First-principles data

## NaAlAsH (P6_3mc), 3 GPa
PET-MAD-S 1.6 (machine-learned potential) results
remark: without LO-TO splitting
highest optical phonon frequency at Γ: 1711 cm-1

## chalcopyrite zinc germanium arsenide (I-42d), ε_[100] = -2%, uniaxial
PBEsol results
remark: without LO-TO splitting
highest optical phonon frequency at Γ: 270 cm-1
measured: unstrained ZnGeAs2 (I-42d): highest zone-centre phonon 276 cm⁻¹ (room-temperature micro-Raman)

## skippenite (Bi2Se2Te) (R-3m), +1.2% shear, axes [1-100] and [11-20]
rVV10 results
remark: without LO-TO splitting
highest optical phonon frequency at Γ: 158 cm-1
measured: unstrained Bi2Se2Te (rhombohedral tetradymite-type, R-3m): highest zone-centre phonon 159 cm⁻¹ (300 K, polarised micro-Raman)

## Sr2ZnO2Br2 (C2/m), under biaxial strain of +0.5% in the (100) plane
r²SCAN results
remark: without LO-TO splitting
highest optical phonon frequency at Γ: 697 cm-1

## Mg6Ga3Si2Ge (C2), under biaxial strain of -1.6% in the (001) plane
PET-OMAD-S (machine-learned potential) results
remark: without LO-TO splitting
highest optical phonon frequency at Γ: 336 cm-1

## HfZr3Mo4N4 (I4mm)
MACE-MPA-0 (machine-learned potential) results
remark: without LO-TO splitting
highest optical phonon frequency at Γ: 557 cm-1

## ordered Sn1.5Si1.5Pb (Amm2)
HISS results
remark: without LO-TO splitting
highest optical phonon frequency at Γ: 412 cm-1

## Hf2VMo2 (R-3m), +1.2% uniaxial strain along [11-20]
r²SCAN results
remark: without LO-TO splitting
highest optical phonon frequency at Γ: 218 cm-1

## RbBe4As3 (P4/mmm)
r²SCAN results
remark: without LO-TO splitting
highest optical phonon frequency at Γ: 560 cm-1

## VPt (P4/mmm), +4.5% biaxial strain in the (100) plane
vdW-DF2 results
remark: without LO-TO splitting
highest optical phonon frequency at Γ: 147 cm-1

## HgZn3S2Se2 (Pm), ε_[100] = +3%, uniaxial
PBEsol results
remark: without LO-TO splitting
highest optical phonon frequency at Γ: 312 cm-1

## Sc6CuAuIn4 (I4/mmm), +3% (001) biaxial strain, out-of-plane dimension fixed
PBEsol results
remark: without LO-TO splitting
highest optical phonon frequency at Γ: 222 cm-1

## diphosphorus trisulfide (P2S3) (P2_1/c), lattice fixed to that of As2S3
PET-OMat-S+D3(BJ) (machine-learned potential) results
remark: without LO-TO splitting
highest optical phonon frequency at Γ: 479 cm-1

## TaVTi4Ga2 (I4/mmm), +1% biaxial strain in the (001) plane
PBEsol results
remark: without LO-TO splitting
highest optical phonon frequency at Γ: 277 cm-1

## InAlBP3 (Pmn2_1)
r²SCAN results
remark: without LO-TO splitting
highest optical phonon frequency at Γ: 673 cm-1

## In4RhCu (I422)
HSEsol results
remark: without LO-TO splitting
highest optical phonon frequency at Γ: 218 cm-1